Crystal & Space group & Case & measured & Method & Remark & Result \\
\hline
triclinic GaSbSSe3 & No. 1 & - & - & PBE0 & - & min. optical phonon freq. at Γ (imag. as negative) 46.11 cm-1 \\
gamma-InSe & - & - & - & r2SCAN+D3(BJ) & - & volume 30 Å3/atom \\
ZrRuAl2 & F-43m & - & - & HSE06 & - & calculated band gap 0.6 eV \\
tetragonal BaCu2Si2N & No. 139 & - & - & r2SCAN & - & volume 17 Å3/atom \\
GaAl3B2As6 & P3m1 & - & - & r2SCAN & - & min. optical phonon freq. at Γ (imag. as negative) 48.24 cm-1; average κ_L at room temperature 25.48 W/mK; κ_lat ⊥ c at room temperature 29.70 W/mK; mean phonon thermal conductivity κ_ph at room temperature, excluding phonon-isotope scattering 25.81 W/mK \\
cubic MgScNi4 & No. 216 & - & - & LDA & doubtful: it includes the strain energy of another functional's geometry & ΔE_f -0.4 eV atom⁻¹ \\
trigonal Al3NPAs & No. 156 & (11-20) in-plane biaxial strain of +1% & - & PET-OMAD-S (machine-learned potential) & - & volume 18 Å3/atom \\
orthorhombic Mg5HgO6 & No. 38 & - & - & HSE06 & - & calculated lowest direct band-gap energy E_dir 2.704 eV \\
Mg3Cd2ZnS6 & P-4m2 & - & - & PET-OMat-S (machine-learned potential) & - & ΔE_f -1.1 eV atom⁻¹ \\
LuRu3B2 & P6/mmm & - & volume 12.88 Å³/atom (diffraction) & PBEsol & - & volume 13 Å3/atom \\
rhombohedral Ti4VMo3C4 & No. 160 & - & - & r2SCAN & - & volume 12 Å3/atom \\
orthorhombic Al5P3Se3 & No. 25 & - & - & HLE16 & - & CBM effective mass 0.55 m0 \\
hexagonal La2Cu2GeZn & No. 187 & - & - & vdW-DF & - & density of states within about 0.2 eV of the Fermi energy 0.912 states/eV per atom \\
SrCaRh3Mg & R3m & - & - & PBEsol & - & highest phonon frequency at q = 0 for the cell used in the calculation 329.8 cm-1; enthalpy of mixing ΔH_mix from the R-3m end members Ca2Rh3Mg and Sr2Rh3Mg 7.875 meV atom⁻¹ \\
triclinic CsGeTeS2 & No. 1 & - & - & MACE-MPA-0 (machine-learned potential) & - & ΔE_f -0.6 eV atom⁻¹ \\
β-BaZrF6 & - & (001) in-plane biaxial strain of +1.5% & - & PBEsol & - & calculated lowest direct band-gap energy E_dir 6.564 eV \\
hexagonal Zn3S2Se & No. 186 & - & - & WC & doubtful: it includes the strain energy of another functional's geometry & ΔE_f -0.7 eV atom⁻¹ \\
trigonal ordered Sn0.5Ge0.25Si0.25 & No. 156 & - & - & optB88-vdW & doubtful: it includes the strain energy of another functional's geometry & ΔE_f 0.1 eV atom⁻¹ \\
MgTe & R3m & +1% biaxial strain in the (0001) plane, other dimensions held & - & r2SCAN & - & nearest-neighbor distance averaged over all atoms 2.817 Å; min. Te–1NN distance 2.816 Å; distance from tellurium to the furthest atom in its first coordination sphere 2.822 Å \\
Ta3NbAsSb3 & Cm & - & - & r2SCAN & - & ⟨d⟩ from the Sb site to its 6 NNs 2.800 Å \\
cubic BaTe & No. 221 & - & BaTe (Fm-3m): volume 42.62 Å³/atom (diffraction) & r2SCANh & - & volume 38 Å3/atom \\
tetragonal ordered AlP0.4As0.6 & No. 119 & - & - & PBEsol & - & bulk modulus 78 GPa \\
tetragonal ordered ZnS0.2Se0.8 & No. 119 & - & - & LDA & - & CBM effective mass 0.10 m0 \\
wurtzite BP & - & uniaxial strain ∥ [11-20]: -1.6% & - & LDA & - & E(ε) − E(0) 4.017 meV atom⁻¹; tension-positive uniaxial stress -6.943 GPa \\
tetragonal WPt2Cu & No. 123 & - & - & SevenNet-l3i5 (machine-learned potential) & doubtful: it relaxed to a cell whose proportions differ from the given one's by over 8%; without LO-TO splitting & highest optical phonon frequency at Γ 216 cm-1 \\
cubic NbNi3 & No. 223 & - & - & PBEsol & doubtful: the cell is unstable against strain in DFT & elastic stiffness coefficient c11 404.5 GPa; elastic stiffness coefficient c12 136.8 GPa; elastic stiffness coefficient c44 -29.57 GPa \\
rhombohedral B2NP & No. 160 & (0001) in-plane biaxial strain of -0.75% & - & PBEsol & without LO-TO splitting & highest optical phonon frequency at Γ 1066 cm-1 \\
orthorhombic ordered BaS0.2Se0.8 & No. 71 & - & - & LAK & - & calculated band gap 2.5 eV \\
tetragonal SrTaNO2 & No. 99 & at the lattice parameters of BaTaNO2 & unstrained SrTaNO2 (perovskite, I4/mcm): band gap 2.2 eV & HSE06 & doubtful: two programs disagree under PBEsol & calculated band gap 2.8 eV \\
orthorhombic Sc2Y3AlN6 & No. 65 & - & - & PET-OMAD-S (machine-learned potential) & without LO-TO splitting & highest optical phonon frequency at Γ 598 cm-1 \\
triclinic Sn2Ge2Te7Se & No. 1 & - & - & PBEsol & - & highest phonon frequency at q = 0 for the cell used in the calculation 257.2 cm-1; enthalpy of mixing ΔH_mix from the P-42c end members SnGeSe4 and SnGeTe4 0.639 meV atom⁻¹ \\
Hf2MoFe & Fm-3m & - & - & HSE06 & doubtful & Fermi velocity averaged over the Fermi surface 3.456 10⁵ m/s \\